First-principles data

Within PBEsol, the Gd-Pt compound GdPt (space group No. 62) is found to have an enthalpy of formation of -1.19 eV per atom. When GdPt (Pnma) is measured, the formation enthalpy is -218.6 kJ/mol (powder, direct synthesis calorimetry).
Within r2SCANh, rock-salt BaSe (space group Fm-3m) is found to have a highest Γ-point phonon frequency including LO-TO splitting of 173 1/cm and a longitudinal-optical (LO) phonon frequency at the Brillouin zone center of 173 1/cm. Experiment gives it a zone-centre LO phonon of 156 cm⁻¹.
szomolnokite (FeSO4·H2O) was studied in r2SCAN+D3 (remark: D3 may have made this false), where its a-axis lattice constant equals 6.990 Å, its length of lattice vector b equals 7.561 Å, its lattice constant c equals 7.546 Å and its crystallographic angle β equals 116.31 degrees. As measured, it has a = 7.086, b = 7.55 Å (295 K, synchrotron powder X-ray diffraction, on the paper's own axes).
Within BEEF-vdW, barium manganese tetrafluoride (space group No. 36) is found to have a polycrystalline shear modulus G of 19.7 GPa, an aggregate Young's modulus of 52.2 GPa, an isotropic Poisson's ratio of 0.325, a C11 of 110 GPa, a C12 of 32.5 GPa and a C13 of 50.3 GPa.